Computed values

BiAgS₂ [P3m1] / HSE06 hybrid DFT / computed energy gap 1.88 eV [observed: BiAgS2 (cubic distorted rocksalt, Fm-3m): optical gap = 0.9 eV (bulk)]
NiPtV [C2/c], (001)-plane biaxial strain: +1.2% / DFT (PBEsol) / computed energy gap 0.00 eV
SnAl₂PbO₆ [I4̄2m] / PBE0 / computed energy gap 2.18 eV
Bi₂O₂Se [I4/mmm] / HSE06@PBE / computed energy gap 1.22 eV
TiWS₂Se₂ [P6̄m2] / r2SCAN meta-GGA / computed energy gap 0.00 eV
wurtzite MgTe [P6₃mc], (101̄0)-plane biaxial strain: -3% / GW (G0W0 from PBEsol) / computed energy gap 3.49 eV [observed: unstrained MgTe (β, wurtzite, P63mc): band gap = 3.49 eV (direct)]
Pd₃CoGeSi₃ [Pm], (001)-plane biaxial strain: +1% / DFT (PBE) / computed energy gap 0.00 eV
Sn₂CuAg₅ [Pm], (001)-plane biaxial strain: +2% / DFT (PBE) / computed energy gap 0.00 eV
seifertite (SiO₂) / GLLB-SC / computed energy gap 8.91 eV [observed: SiO2 (phase not stated): band gap = 8.8 eV]
NiBr2 [R-3m] / DFT-LDA / computed energy gap 0.00 eV [observed: band gap = 3.5 eV (single crystal, 100 K, photoconductivity)]
YKF₄ [R3̄m], -3.6% axial strain along [112̄0] at fixed cross-section / DFT (PBE) / computed energy gap 7.56 eV
Ga₂NAs [P4̄m2], +1.12% [100]/[001] shear strain / HSE06 hybrid DFT / computed energy gap 0.00 eV
Na₂O [Fm3̄m], +2.4% (110) biaxial strain, out-of-plane dimension fixed / HSE06@PBE / computed energy gap 3.28 eV
GaK₂BO₄ [F4̄3m] / GW (G0W0 from PBE) / computed energy gap 5.72 eV
TiSiC2 [Cm], at 6 GPa / HSEsol / computed energy gap 1.63 eV
GeS [Fm3̄m], same cell size and shape as GeSe / BLYP / computed energy gap 0.66 eV [observed: unstrained GeS (Pnma): band gap = 1.6 eV]
SiGe [Pmma] / PBEsol0 / computed energy gap 1.49 eV [observed: Si0.5Ge0.5 (alloy, amorphous): optical gap = 1.45 eV (film, hydrogenated a-Si,Ge:H, about 50 at.% Ge, glow discharge, Tauc plot)]
AuRbSe [Cmcm], +4.5% (001) biaxial strain, out-of-plane dimension fixed / DFT-LDA / computed energy gap 1.52 eV
NiPtFe₂ [Cmmm], (010)-plane biaxial strain: -3% / DFT (PBE) / computed energy gap 0.00 eV
VCu₃O₄ [I4̄2m], P = 2 GPa / DFT (PBEsol) (remark: doubtful: the gap is so narrow that the bands may be crossed or inverted) / computed energy gap 0.06 eV [observed: VCu3O4 (I-42m): optical gap = 1.17 eV (roughly, at an unstated temperature, by diffuse reflectance, on a powder)]
Mo₃WSe₄Te₄ [Imm2], (010)-plane biaxial strain: +2.25% / HSE06 hybrid DFT / computed energy gap 0.95 eV
NbTaLu₂O₈ [Immm], +2.4% axial strain along [001] at fixed cross-section / DFT (PBE) / computed energy gap 2.30 eV
Ga₂InAlP₃As [Ima2] / HSE06@PBE / computed energy gap 1.87 eV
CuNi [P4/nmm] / DFT (PBE) / computed energy gap 0.00 eV
HfSi2O6 [C222], at 2 GPa / HSEsol / computed energy gap 6.66 eV
SnZrSr₂O₆ [Fm3̄m] / vdW-DF-C09 / computed energy gap 4.13 eV
CuPt-ordered In₂AsSb, +2.4% [11̄00]/[112̄0] shear strain / DFT (PBE) / computed energy gap 0.00 eV [observed: InAs0.50Sb0.50 (alloy, zinc blende, F-43m): band gap = 0.11 eV (film, 5 K, magneto-infrared transmission)]
CrMo₇N₈ [P3m1] / TPSS / computed energy gap 0.00 eV
MnTe [P6₃/mmc], +0.75% [0001]/[11̄00] shear strain / LDA (VWN) / computed energy gap 0.00 eV [observed: unstrained MnTe (hexagonal, P63/mmc): optical gap = 1.25 eV (300 K, optical absorption and reflection)]
Tl₃SbTe₃ [R3m] / B3PW91 / computed energy gap 1.35 eV
AlNi [P6̄m2], same cell size and shape as AgAl / DFT (PBE) / computed energy gap 0.00 eV [observed: unstrained AlNi (CsCl structure, Pm-3m): band gap = 0 eV (metallic, no gap)]
Ga₅InAs₃Sb₃ [Cm] / DFT (PBE) / computed energy gap 0.00 eV